Calculated properties

crystal, symmetry, system, theory, result, measured
Ta5P6, P63/mcm, -, PBEsol, atomic volume 16 Å³ per atom, -
AlTaO4, Pc, -, r²SCAN, calculated electronic band gap 3.8 eV, -
wurtzite AlSb, -, -, LDA, atomic volume 28 Å³ per atom, AlSb (F-43m): volume 28.86 Å³/atom (diffraction)
Ti3V2Ge3, P63/mcm, "uniaxial strain ∥ [0001]: +1.6%, transverse dimensions constant", LDA (VWN), N(E) within ~0.4 eV of E_F 0.780 states/eV per atom, -